We ran HSE06 on Ti4NiCu3 [P4mm, No. 99] and found that its density of states within about 0.2 eV of the Fermi energy is 0.460 states/eV per atom, its G_Hill is 68.35 GPa, its polycrystalline Young's modulus (Hill) is 177.3 GPa, its single-crystal elastic constant C11 is 238.1 GPa, its single-crystal elastic constant C12 is 81.99 GPa and its single-crystal elastic constant C13 is 118.1 GPa.
We ran r2SCAN on CrGeF6 [P-1, No. 2] (on the lattice of CuGeF6) and found that its wavenumber of the lowest-lying optical phonon at the Brillouin zone centre (negative if imaginary) is 125.8 cm⁻¹.
When Fe2BiNbO6 [R3, No. 146] is calculated with r²SCAN+rVV10 (remark: doubtful), the electron effective mass m* is 3.09 mₑ.
When W2VB4 [Immm, No. 71] is calculated with SCAN, the density of states within about 0.2 eV of the Fermi energy is 0.371 states/eV per atom.
We ran PBEsol on K3ZnF6 [P-1] (+3% biaxial strain in the (001) plane, other dimensions held) and found that its E_strain is 6.353 meV per atom and its mean biaxial stress (tension positive) is 1.876 GPa.
We ran PBEsol on Rb2Sc2F4Br3Cl [I4mm, No. 107] and found that its static dielectric constant κ is 8.
We ran HSE06 on Al2Sn2SeS3 [Fmm2, No. 42] and found that its ΔEf is -0.7 eV atom⁻¹.
We ran PET-OMat-S (machine-learned potential) on In4N2PSb [P3m1, No. 156] (remark: without LO-TO splitting) and found that its highest Γ-point phonon frequency is 463 cm⁻¹.
When AgCuGa2Te3S [Cm] (+3% biaxial strain in the (001) plane) is calculated with PBEsol, the mean atomic volume is 26 Å3/atom.
We ran MACE-MPA-0 (machine-learned potential) on Ni2Ag3 [R-3m, No. 166] and found that its ΔEf is 0.2 eV atom⁻¹.
When Cu3AsSe4 [P-43m, No. 215] is calculated with PET-OMat-S (machine-learned potential), the mean atomic volume is 22 Å3/atom.
When ZrO2 [C2/m, No. 12] is calculated with HSE06, the mean atomic volume is 15 Å3/atom. Experimentally, ZrO2 (P21/c) has a volume of 11.72 Å³/atom (diffraction).
We ran HSE06 on LaTi2PdRh [I4mm] and found that its density of states within about 0.2 eV of the Fermi energy is 0.677 states/eV per atom, its G_Hill is 34.27 GPa, its polycrystalline Young's modulus (Hill) is 93.27 GPa, its single-crystal elastic constant C11 is 184.4 GPa, its single-crystal elastic constant C12 is 83.44 GPa and its single-crystal elastic constant C13 is 84.57 GPa.
When Zr4GeC2As [P-6m2, No. 187] is calculated with r²SCAN+SOC, the mean atomic volume is 17 Å3/atom.
We ran PBEsol on BaSrCdAs2 [Cmc21, No. 36] (-3% biaxial strain in the (001) plane) and found that its E_strain is 15.43 meV per atom and its mean biaxial stress (tension positive) is -2.870 GPa.
When RbLiCdS2 [I-4m2, No. 119] is calculated with r2SCAN, the cell parameter a is 4.197 Å, the cell length c is 13.86 Å, the theoretical density is 3.659 g/cm^3 and the ⟨dNN⟩ is 2.755 Å.
When HfGe [Pnma, No. 62] is calculated with PET-MAD-S 1.6 (machine-learned potential), the ΔEf is -0.7 eV atom⁻¹.
When InGaAl2N3As [Cm, No. 8] is calculated with HSE06, the theoretical Eg (direct) is 1.399 eV.
When ZrPt2S2Te4 [P3m1, No. 156] (at 0.5 GPa) is calculated with optPBE-vdW, the mean atomic volume is 25 Å3/atom.
We ran PBEsol on Mg2CuInS4 [I-42m, No. 121] and found that its wavenumber of the lowest-lying optical phonon at the Brillouin zone centre (negative if imaginary) is 80.54 cm⁻¹.
We ran PBEsol on K5Li3O4 [P-43m, No. 215] and found that its one-third of the trace of the high-frequency dielectric tensor is 3.292, its directionally averaged long-wavelength refractive index is 1.814 and its Δn (ne − no) is 0.000.
We ran HSE06 on LuGaF6 [R-3, No. 148] and found that its theoretical band-gap energy is 8.8 eV.
When Sr2TiNbO6 [I4/m, No. 87] is calculated with PET-OMAD-S (machine-learned potential), the G_Hill is 90.95 GPa, the polycrystalline Young's modulus (Hill) is 231.8 GPa, the single-crystal elastic constant C11 is 274.7 GPa, the single-crystal elastic constant C12 is 100.6 GPa, the single-crystal elastic constant C13 is 115.5 GPa and the single-crystal elastic constant C33 is 340.4 GPa.
When Sn2TiSe4Te2 [C2/m, No. 12] (at 3 GPa) is calculated with r²SCAN+D3(BJ), the density of states within about 0.2 eV of the Fermi energy is 0.322 states/eV per atom.